Task: estimate the DFT (PBE) result for Ta2NbMoCo8 in P3m1 (-1.6% uniaxial strain along [0001]).
Answer: lattice parameter a 4.783 Å, unit cell dimension c 7.593 Å, D_calc 11.29 g/cm3, mean NN distance 2.473 Å, shortest Ta–neighbor distance in the first coordination shell 2.688 Å and distance from tantalum to the furthest atom in its first coordination sphere 2.961 Å

Q: What does DFT (PBEsol) give for Ba2ZrTiO6 in Pmm2 (+1.6% uniaxial strain along [100]) (remark: doubtful)?
A: The harmonic average of the effective mass of holes over crystal directions is 1.211 m_0.

Q: What does DFT (PBEsol) give for FeSi-type ruthenium monosilicide (+1.5% biaxial strain in the (001) plane)?
A: The frequency of the lowest Γ-point optical mode (negative values denote imaginary frequencies) is 159.3 cm-1.

Task: estimate the PET-OMat-S (machine-learned potential) result for SnSi5 in C2/m.
Answer: bulk modulus B0 74 GPa

Q: What does DFT (PBE) give for Mg4Sn3SiAs8 in P3m1?
A: The c33 is 77.06 GPa and the c44 is 13.93 GPa.

Q: What does DFT (PBE) give for GaAlN2 in P3m1 (+1.5% biaxial strain in the (11-20) plane, other dimensions held)?
A: The mean NN distance is 1.941 Å, the shortest N–neighbor distance in the first coordination shell is 1.930 Å and the distance from nitrogen to the furthest atom in its first coordination sphere is 2.009 Å.

Q: What does DFT (PBE) give for FePt2Ni9 in Cmmm (+4.5% biaxial strain in the (001) plane, other dimensions held)?
A: The magnetic moment is 0.82 μ_B/atom.

Task: estimate the DFT (PBEsol) result for Pb5Ge11 in P3m1.
Answer: formation enthalpy 0.26 eV/atom

Task: estimate the DFT (PBEsol) result for rock salt tin monophosphide (-3% uniaxial strain along [001]).
Answer: DOS within ~0.2 eV of EF 0.321 states/eV per atom and uniaxial tensile stress (negative in compression) -6.273 GPa

Q: What does DFT (PBEsol) give for Ba2CaTi3O9 in Cmmm?
A: The shear modulus (VRH average) is 104.1 GPa, the Young's modulus E in the Hill approximation is 262.6 GPa, the νH is 0.261, the isotropic aggregate VP is 7.647 km s⁻¹ and the vt (polycrystal) is 4.351 km s⁻¹.

Task: estimate the optB88-vdW result for V3Fe3Sn2 in P-6m2.
Answer: magnetic moment 0.65 μ_B/atom

Q: What does DFT (PBE) give for MnNbBi2 in P-3m1?
A: The mean atomic volume is 23.7 Å3/atom.

Q: What does AM05 give for TiTaN2 in P4/mmm (+1% biaxial strain in the (001) plane)?
A: The computed VBM–CBM gap is 0.00 eV.

Task: estimate the LDA+U result for anatase titanium dioxide.
Answer: computed Eg^dir 2.785 eV
As measured, it has a smallest direct gap of 3.5 eV (anatase).

Task: estimate the SevenNet-l3i5 (machine-learned potential) result for zirconium germanate (ZrGeO4) in I4_1/a (+2.25% uniaxial strain along [001]).
Answer: mean atomic volume 11.0 Å3/atom
In the lab, unstrained ZrGeO4 (I41/a) shows a volume of 10.41 Å³/atom (diffraction).

Q: What does PBE+D3(BJ) give for Ag2ZnIn2S5 in P3m1?
A: The lattice parameter a is 3.961 Å, the unit cell dimension c is 35.80 Å, the D_calc is 4.582 g/cm3, the mean NN distance is 2.415 Å, the shortest Ag–neighbor distance in the first coordination shell is 2.371 Å and the distance from silver to the furthest atom in its first coordination sphere is 2.589 Å.

Task: estimate the DFT-LDA result for CuFeV4O12 in P-1 (-1% uniaxial strain along [100]).
Answer: mean atomic volume 11.6 Å3/atom

Task: estimate the rigid-ion Morse (force field) result for rutile GeO2 in P42/mnm (+1.6% uniaxial strain along [100]).
Answer: frequency of the lowest Γ-point optical mode (negative values denote imaginary frequencies) 218.4 cm-1

Task: estimate the DFT (PBE) result for Ti2Si3C5 in R3m (+1.5% biaxial strain in the (0001) plane).
Answer: E(ε) − E(0) 6.403 meV per atom and mean in-plane stress σ∥ (positive = tensile) 5.849 GPa

Q: What does DFT (PBE) give for δ-molybdenum mononitride in P6_3mc (+2.25% uniaxial strain along [0001], other dimensions held)?
A: The mean NN distance is 2.163 Å, the shortest N–neighbor distance in the first coordination shell is 2.143 Å and the distance from nitrogen to the furthest atom in its first coordination sphere is 2.264 Å.

Q: What does DFT (PBEsol) give for lanthanum scandate (LaScO3) in P-3m1 (on the lattice of LaYO3)?
A: The computed VBM–CBM gap is 2.94 eV.
In experiments on unstrained LaScO3 (Pnma), the band gap is 6.0 eV (onset of optical conductivity).

Task: estimate the DFT (PBEsol) result for PbHfH6 in R-3m (remark: doubtful: it includes the strain energy of another functional's geometry).
Answer: formation enthalpy 0.00 eV/atom

Task: estimate the DFT (PBE) result for Mn2NiAuBi2 in R3m.
Answer: mean atomic volume 21.4 Å3/atom

Task: estimate the DFT (r2SCAN) result for Cr2As in P4/nmm (-2% biaxial strain in the (001) plane) (remark: doubtful).
Answer: magnetic moment 0.00 μ_B/atom

Q: What does PET-OMat-S (machine-learned potential) give for InGaNAs in P3m1?
A: The c44 is 24.35 GPa.

Q: What does DFT (PBE) give for FeCo3 in Pm-3m?
A: The DOS within ~0.2 eV of EF is 1.019 states/eV per atom, the near-EF spin polarization is -68.16 %, the shear modulus (VRH average) is 86.59 GPa, the Young's modulus E in the Hill approximation is 227.4 GPa, the c11 is 264.9 GPa and the c12 is 171.6 GPa.

Task: estimate the PBE+D3(BJ) result for Cs2AgBiIBr5 in I4mm.
Answer: computed Eg^dir 2.172 eV

Q: What does DFT-LDA give for a nanosheet of Bi2Te2Se (-0.75% biaxial strain in its plane)?
A: The electron affinity (EA) is 4.62 eV.

Task: estimate the LAK result for iron(III) tantalate (FeTaO4) in Cmmm (remark: not the ground state).
Answer: highest spin magnetic moment among all atomic sites 4.195 μB
In experiments on FeTaO4 (P42/mnm), the ordered moment is 2.96 μB (for Fe, 77 K).

Task: estimate the CHGNet 0.3.0 (machine-learned potential) result for rutile HfO2 in P42/mnm (+3% uniaxial strain along [110], other dimensions held).
Answer: E(ε) − E(0) 13.57 meV per atom and uniaxial tensile stress (negative in compression) 10.86 GPa

Q: What does DFT (PBE) give for lithium orthovanadate (Li3VO4) in Pmn2_1 (at 12 GPa) (remark: doubtful)?
A: The harmonic average of the effective mass of holes over crystal directions is 1.924 m_0.

Q: What does DFT-LDA give for Al4P3As in Amm2?
A: The D_calc is 2.779 g/cm3, the mean NN distance is 2.362 Å, the lattice parameter a is 3.876 Å, the length of lattice vector b is 7.754 Å, the unit cell dimension c is 10.96 Å and the avg. NN distance at the Al site (4 neighbors) is 2.374 Å.